Computed values

tantalum sulfide (Ta3S2) (I4/mmm) by rVV10 => volume per atom 18 Å^3/atom; vs experimental value: Ta3S2 (Aem2): volume 18.05 Å³/atom (diffraction)
Ba2Zn3 intermetallic (C2/m) by hybrid DFT (HSE06) => volume per atom 31 Å^3/atom